First-principles data

Y3Rh4In7 (P-1) was studied in r2SCAN, where its cell length a equals 4.420 angstrom, its cell length b equals 8.366 angstrom and its cell length c equals 9.109 angstrom.
A B_Ga center (next to 1 As and 3 P) in ordered In0.25Ga0.75P0.75As0.25 (Amm2) (substitution level 1/12) was studied in r2SCAN, where its substitution energy E_sub equals 1.6 eV.
The (110) surface of MgScNiCu (F-43m) (6.6 Å film) was studied in r2SCAN, where its work function Φ equals 3.8 eV.
Within HSE06, corundum-type In2O3 (R-3c) is found to have an absorption edge at α = 10 μm⁻¹ of 3.868 eV, a R(589 nm) of 11.58 %, a 589 nm refractive index of 2.032, a 589 nm extinction coefficient of 0.000, a 193 nm refractive index of 2.172 and a 193 nm extinction coefficient of 0.478. In the lab, In2O3 (Ia-3) shows a refractive index of 1.958.
Sb substituting for Li in LiNbO2 (P63/mmc) (1 in 8) was studied in HSE06, where its cell length a equals 2.906 angstrom, its cell length c equals 11.33 angstrom, its average distance from the impurity site to the 6 nearest atoms equals 2.469 angstrom and its lattice volume change on a per-atom basis equals 9.937 %.
Within r²SCAN+SOC, a Ga_Hg center in ordered Cd0.5Hg0.5S0.5Te0.5 (I2_12_12_1) (substitution level 1/8) (remark: doubtful: it includes the strain energy of another functional's geometry) is found to have a substitution energy E_sub of -0.1 eV.
Within LDA, a neutral Ni-on-Cu antisite in Ni2CuAl2 (R3m) (35-atom cell) is found to have a near-Fermi-level density of states (DOS, window half-width ≈ 0.4 eV) of 0.579 states/eV per atom.
Se substituting for S in ZnPS3 (R-3) (1 in 24) was studied in HSE06+D3(BJ), where its computed widest DOS gap near the Fermi level EF equals 3.262 eV and its computed occupied-unoccupied gap equals 3.262 eV. Measurements on undoped ZnPS3 (C2/m) find a band gap of 3.5 eV.